Calculated properties

OFR2 gives Ti4NiAg in P4/mmm (+2% biaxial strain in the (110) plane, other dimensions held) an average DOS within approximately ±0.2 eV of the Fermi level of 0.748 states/eV per atom. MACE-MPA-0 (machine-learned potential) predicts that MgCu2SiSe4 in No. 31 (+3% biaxial strain in the (010) plane) has a mean atomic volume of 23.3 Å^3/atom. Experiment gives unstrained MgCu2SiSe4 (Pmn21) a volume of 21.98 Å³/atom (293 K, diffraction). vdW-DF-cx gives intermetallic HfRh5 in No. 65 (+3% biaxial strain in the (100) plane, other dimensions held) an average DOS within approximately ±0.2 eV of the Fermi level of 1.233 states/eV per atom. SevenNet-l3i5 (machine-learned potential) gives SrAu2GeTe4 in I222 (remark: doubtful: it relaxed to a cell whose proportions differ from the given one's by over 8%) a mean atomic volume of 32.6 Å^3/atom. r²SCAN predicts that Tl3TeO3F3 in R3 has a mean atomic volume of 19.1 Å^3/atom. GGA-PBEsol gives Co2SiGe in Cm (+1.6% uniaxial strain along [001], other dimensions held) a calculated electronic band gap of 0.00 eV. sX-LDA predicts that C2ZnN2 in No. 122 (at 8 GPa) has a calculated electronic band gap of 6.40 eV. GGA-PBEsol predicts that orthorhombic Cu2GeSe3 in Imm2 (+2.25% uniaxial strain along [010]) has an average DOS within approximately ±0.2 eV of the Fermi level of 0.151 states/eV per atom, an E_strained − E_unstrained of 2.771 meV/atom and a uniaxial stress (+ tensile, − compressive) of 1.888 GPa.